scandium vanadate in Cmcm by r2SCAN => unit cell dimension a 5.683 Å, unit-cell parameter b 8.430 Å, lattice parameter c 6.518 Å, ρ_calc 3.401 g/cc, avg. NN distance rNN 1.767 Å; vs lab value: ScVO4 (I41/amd): density = 3600 kg/m³, or 3.6 g/cm³
MoCa₂O₅ in C2, at a pressure of 9 GPa by HSE06 => unit cell dimension a 10.05 Å, unit-cell parameter b 4.177 Å, lattice parameter c 6.310 Å, ρ_calc 3.880 g/cc, avg. NN distance rNN 1.917 Å, shortest Ca–neighbor distance in the first coordination shell 2.197 Å
Mn₂YbSb₂ in P3̄m1 by PBEsol => unit cell dimension a 4.338 Å, ρ_calc 7.534 g/cc, avg. NN distance rNN 2.693 Å; vs lab value: a = 4.528, c = 7.448 Å (trigonal CaAl2Si2-type, 300 K, powder XRD)
Ge₆SSeTe₄ in P3m1, -3% equibiaxial strain in (0001) by r²SCAN+rVV10 => unit cell dimension a 3.946 Å, lattice parameter c 22.11 Å, ρ_calc 5.886 g/cc, avg. NN distance rNN 2.694 Å, shortest Te–neighbor distance in the first coordination shell 2.748 Å, longest Te bond length in the first coordination shell 2.753 Å
AgRhHf₄ in P4/mmm by r2SCAN => unit cell dimension a 3.234 Å, lattice parameter c 11.24 Å, ρ_calc 13.07 g/cc, avg. NN distance rNN 2.910 Å, average distance between Ag and its 12 nearest neighbours 3.079 Å
orthorhombic lanthanum tantalate, -3.6% equibiaxial strain in (010) by r2SCAN => unit cell dimension a 3.810 Å, unit-cell parameter b 15.33 Å, lattice parameter c 5.445 Å, ρ_calc 8.018 g/cc, avg. NN distance rNN 2.012 Å, shortest O–neighbor distance in the first coordination shell 1.895 Å; vs lab value: LaTaO4 (Cmc21): a = 3.931, b = 14.793, c = 5.618 Å (diffraction, on the paper's own axes)
GaCdAsS in R3m, +1% equibiaxial strain in (0001) by r2SCAN => unit cell dimension a 4.091 Å, lattice parameter c 20.11 Å, ρ_calc 4.941 g/cc, avg. NN distance rNN 2.427 Å, shortest As–neighbor distance in the first coordination shell 2.478 Å, longest As bond length in the first coordination shell 2.614 Å
lead(IV) sulfide in I4/mcm by r2SCAN => unit cell dimension a 6.153 Å, lattice parameter c 7.553 Å, ρ_calc 6.303 g/cc, avg. NN distance rNN 2.418 Å
Zn2GeSiAs4 in I-42m by r2SCAN => unit cell dimension a 5.564 Å, lattice parameter c 11.35 Å, ρ_calc 5.019 g/cc, avg. NN distance rNN 2.407 Å
GaSH in P1 by r²SCAN+D3(BJ) => unit cell dimension a 3.575 Å, unit-cell parameter b 3.575 Å, lattice parameter c 10.18 Å, ρ_calc 3.028 g/cc, avg. NN distance rNN 1.798 Å, average distance between S and its 3 nearest neighbours 2.326 Å
BiNa₂KBr₆ in R3, +1.6% equibiaxial strain in (0001) by HSE06 => unit cell dimension a 7.748 Å, lattice parameter c 20.34 Å, ρ_calc 3.643 g/cc, avg. NN distance rNN 2.940 Å, shortest Bi–neighbor distance in the first coordination shell 2.844 Å, longest Bi bond length in the first coordination shell 2.926 Å
MoLi₃O₃F₃ in R3, +2% equibiaxial strain in (0001) by r2SCAN => unit cell dimension a 5.142 Å, lattice parameter c 13.73 Å, ρ_calc 3.514 g/cc, avg. NN distance rNN 1.906 Å, shortest F–neighbor distance in the first coordination shell 1.995 Å, longest F bond length in the first coordination shell 2.133 Å
CuSeO3 in P-1 by r²SCAN+D3(BJ) (remark: not the ground state; doubtful) => unit cell dimension a 3.868 Å
baddeleyite-type titanium dioxide, +1.5% equibiaxial strain in (001) by PBEsol => unit cell dimension a 4.852 Å, unit-cell parameter b 4.934 Å, lattice parameter c 4.964 Å, ρ_calc 4.546 g/cc, avg. NN distance rNN 1.927 Å, shortest O–neighbor distance in the first coordination shell 1.886 Å; vs lab value: unstrained TiO2 (akaogiite, P21/c): density = 4.72 g/cm³
barium peroxide in Cmcm by PBEsol (remark: doubtful) => unit cell dimension a 5.994 Å
In₂Al₃AsBi₄ in R3m by r2SCAN => unit cell dimension a 4.509 Å, lattice parameter c 55.61 Å, ρ_calc 6.213 g/cc, avg. NN distance rNN 2.733 Å
Mo₂VTiO₆ in R3, +3.6% equibiaxial strain in (0001) by r2SCAN => unit cell dimension a 5.203 Å
antifluorite lithium oxide by r2SCAN => unit cell dimension a 4.573 Å, ρ_calc 2.075 g/cc, avg. NN distance rNN 1.980 Å, shortest O–neighbor distance in the first coordination shell 1.980 Å, longest O bond length in the first coordination shell 1.980 Å; vs lab value: a = 4.62 Å (fluorite, X-ray diffraction), density = 2.02 g/cm³ (cubic, 298 K)
SiC in P3m1, -1.5% uniaxial strain along [11-20] by HSE06 => unit cell dimension a 3.069 Å, lattice parameter c 12.58 Å, ρ_calc 3.273 g/cc, avg. NN distance rNN 1.870 Å, shortest C–neighbor distance in the first coordination shell 1.869 Å, longest C bond length in the first coordination shell 1.889 Å; vs lab value: unstrained SiC (hexagonal, P63mc): density = 3.2 g/cm³ (300 K)
TiAl5 in Amm2 by r2SCAN => unit cell dimension a 4.655 Å, unit-cell parameter b 2.808 Å, lattice parameter c 14.63 Å, ρ_calc 3.173 g/cc, avg. NN distance rNN 2.791 Å
Ti₄O₅ in I4/m by r2SCAN => unit cell dimension a 6.595 Å, lattice parameter c 4.144 Å, ρ_calc 5.002 g/cc, avg. NN distance rNN 2.034 Å; vs lab value: a = 6.594 Å (ordered tetragonal superstructure, long annealed at 700 and 400 C)
ScAuO2 in R-3m by r2SCAN => unit cell dimension a 3.246 Å, lattice parameter c 18.29 Å, ρ_calc 8.180 g/cc, avg. NN distance rNN 2.066 Å, shortest Au–neighbor distance in the first coordination shell 2.046 Å, longest Au bond length in the first coordination shell 2.046 Å
CuAl2-type Ta2Ni in I4/mcm, +3% biaxial strain in the (001) plane by r2SCAN => unit cell dimension a 6.374 Å, lattice parameter c 4.742 Å, ρ_calc 14.50 g/cc, avg. NN distance rNN 2.574 Å, shortest Ni–neighbor distance in the first coordination shell 2.371 Å, longest Ni bond length in the first coordination shell 2.676 Å; vs lab value: unstrained Ta2Ni (I4/mcm): a = 6.197, c = 4.86 Å (diffraction)
In3Al2N3As2 in R3m, at 1.5 GPa by r2SCAN => unit cell dimension a 3.641 Å, lattice parameter c 46.30 Å, ρ_calc 5.532 g/cc, avg. NN distance rNN 2.156 Å, average distance from the N site to its 4 nearest neighbors 2.157 Å